CaPdIn5 (space group P4/mmm) | r2SCAN | lattice parameter a: 4.703 Å | cell parameter along the c axis: 7.527 Å
RbK2P (space group Fm-3m), (110)-oriented surface, t_film = 16.8 Å | r²SCAN+SOC | calculated direct gap Eg,dir: 0.701 eV
NbMn2S6 (space group C2/m), nanosheet, layer count 2 | LDA | electronic density of states near the Fermi level (within about 0.2 eV): 0.473 states/eV per atom | near-EF spin polarization: -63.04 % | largest single-site spin moment (m_max): 2.445 μ_B
Fe3PtPdNi3 (space group P4mm), Ag_Pd, 1 out of 4 | r2SCAN | lattice parameter a: 3.661 Å | cell parameter along the c axis: 7.434 Å | ⟨d⟩ from the doped site to its 12 NNs: 2.633 Å | relative change in volume per atom: 0.468 %
CaPS3, neutral P vacancy in a sheet, 40-atom cell, from the pure elements | r²SCAN+D3(BJ)-ATM | defect formation enthalpy ΔHf: 4.3 eV
Zn2BiVO6 (space group P-1), Ge_Bi, 1 out of 4 | HSE06 | calculated maximum gap around the Fermi energy: 2.144 eV | calculated E_LUMO − E_HOMO: 2.144 eV | total magnetic moment per cell: 1 μ_B | largest single-site spin moment (m_max): 0.166 μ_B [observed: undoped Zn2BiVO6 (P-1): band gap = 2.4 eV (powder, diffuse reflectance)]
CaSc4NiO8 (space group R3m), Cl_O (next to 1 Ni and 3 Sc), 1 out of 16 | PBEsol+DMFT | highest long-lived on-site d-electron moment in the paramagnetic (PM) phase: 1.877 μ_B | maximum instantaneous local moment of a d shell: 1.915 μ_B
RuRhZnSn (space group F-43m), V_Sn^×, 32-atom supercell, referenced to the pure elements | PBEsol (remark: doubtful) | defect formation enthalpy ΔHf: 4.3 eV